First-principles data

We ran PET-OMat-S+D3(BJ) (machine-learned potential) on BiTe (P-3m1) (-1.5% biaxial strain in the (0001) plane) and found that its average volume per atom is 33.5 Å³/atom. In the lab, unstrained BiTe (P-3m1) shows a volume of 33.94 Å³/atom (diffraction).
We ran r2SCAN meta-GGA on a two-dimensional structure of tin selenide (remark: doubtful: it relaxed to a cell whose proportions differ from the given one's by over 8%) and found that its electron affinity χ is 3.25 eV.
We ran MACE-MPA-0 (machine-learned potential) on AgKNa₂O₂ (I4mm, tetragonal) and found that its isotropic shear modulus μ (Hill approximation) is 7.17 GPa, its Young's modulus E in the Hill approximation is 20.09 GPa, its elastic tensor component C11 is 62.13 GPa, its elastic tensor component C12 is 15.29 GPa, its elastic tensor component C13 is 25.70 GPa and its elastic tensor component C33 is 48.03 GPa.
We ran MACE-MPA-0 (machine-learned potential) on Al₂GaO₆Sc (P3̄m1, trigonal) and found that its wavenumber of the lowest-lying optical phonon at the Brillouin zone centre (negative if imaginary) is 110.7 cm-1.
We ran GGA-PBE on sudburyite (palladium antimonide) (initially P63/mmc) and found that its unit-cell edge length a is 4.137 Å, its lattice parameter c is 5.691 Å, its volumetric mass density is 8.983 g/cm3, its nearest-neighbor distance averaged over all atoms is 2.780 Å and its shortest interatomic distance involving Pd is 2.780 Å. Measurements on it find a = 4.076 Å and a density of 9.41 g/cm³ (sudburyite, X-ray density).
When CGeSn₂ (P3m1, trigonal) ([0001] axis strained uniaxially by +1%) is calculated with AM05, the average volume per atom is 22.5 Å³/atom.
We ran MEAM (force field) on Co₂FeMn (Imm2, orthorhombic) (biaxially strained by -1.2% in the (001) plane) and found that its average volume per atom is 11.3 Å³/atom.
We ran r2SCAN meta-GGA on CoSn (Pm-3m) and found that its DOS within ~0.2 eV of EF is 0.298 states/eV per atom, its Fermi-surface average of vF is 6.426 10⁵ m/s, its spin polarization P close to the Fermi level is 40.53 %, its isotropic shear modulus μ (Hill approximation) is 15.54 GPa, its Young's modulus E in the Hill approximation is 44.91 GPa and its elastic tensor component C11 is 211.4 GPa.
When NdFeNi4 (P-6m2) (-2.4% uniaxial strain along [0001]) is calculated with MACE-MPA-0 (machine-learned potential), the average volume per atom is 14.4 Å³/atom.
We ran PBE+D3(BJ) on ordered FeS₀.₂₅Te₀.₇₅ (P4mm, tetragonal) and found that its magnetic moment per atom is 0.56 μB per atom.
We ran optB88-vdW on a two-dimensional structure of molybdenum dibromide dioxide (biaxially strained in plane by +0.5%) and found that its strain energy Es is 0.377 meV atom⁻¹ and its mean normal membrane stress (tension positive) is 0.454 N/m.
We ran DFT-LDA on Ge₂IrNi₂PdSi₂ (Pm, monoclinic) and found that its DOS within ~0.2 eV of EF is 0.300 states/eV per atom.
When indium arsenide ([001]–[110] shear strain: +3.6%) is calculated with GFN1-xTB (tight binding), the strain energy Es is 2.112 meV atom⁻¹ and the τ_shear is 0.674 GPa.
We ran MACE-MPA-0 (machine-learned potential) on BaFe₂I₂P₂ (Immm, orthorhombic) ([100] axis strained uniaxially by +1%) (remark: doubtful: it relaxed to a cell whose proportions differ from the given one's by over 8%) and found that its average volume per atom is 30.3 Å³/atom.
We ran GGA-PBEsol on AsGa₃Sb₂ (Imm2, orthorhombic) (ε_biax = +2.4% in the (001) plane, all other strains zero) and found that its nearest-neighbor distance averaged over all atoms is 2.569 Å, its shortest As–neighbor distance in the first coordination shell is 2.506 Å and its maximum distance from As to its first-shell neighbors is 2.560 Å.
We ran PET-MAD-S 1.6 (machine-learned potential) on HfTiC2 (P4/mmm) and found that its average volume per atom is 11.4 Å³/atom.